Computed values

| compound | space group | case | functional | remark | magnetic moment [μB/atom] | lab value |
|---|---|---|---|---|---|---|
| TiCo3 | I4/mmm | - | DFT-PBEsol | doubtful | 0.1 | - |
| YCo2Ge | Cmcm | - | DFT-HSE06 | - | 0.2 | - |
| Eu2Ir3Pt | R-3m | - | DFT-r2SCAN | - | 2.1 | - |
| MgMnMo2O8 | P2 | SL with (m, n) = (1, 1) | r2SCAN0 | - | 0.4 | - |
| Fe2Ni5Pd5 | Pmmm | SL with (m, n) = (1, 1) | DFT-PBEsol | - | 0.9 | - |
| WFePt2 | P4/mmm | - | AM05 | - | 0.8 | - |
| Nb2Mo4Co3Ru3 | Pmm2 | 2 + 2 superlattice | DFT-PBEsol | - | 0.1 | - |
| NpAl2 | P6/mmm | - | DFT-HSE06 | - | 1.5 | NpAl2 (Fd-3m): saturation moment per atom 0.4033 μB (bulk magnetization) |
| Er2BiSe | R-3m | - | DFT-r2SCAN | doubtful: the cells may be in different spin or electronic states, so their differences needn't come from the stated change | 1.3 | - |
| CrRu2ZnGa | P4/mmm | SL with (m, n) = (1, 1) | DFT-PBEsol | - | 0.2 | - |
| Cr2As | Fm-3m | - | PBEsol+SOC | not the ground state | 1.3 | - |
| Fe2Pt2NiAuCu2 | P-4m2 | 1 + 1 superlattice | MS1 | - | 1.0 | - |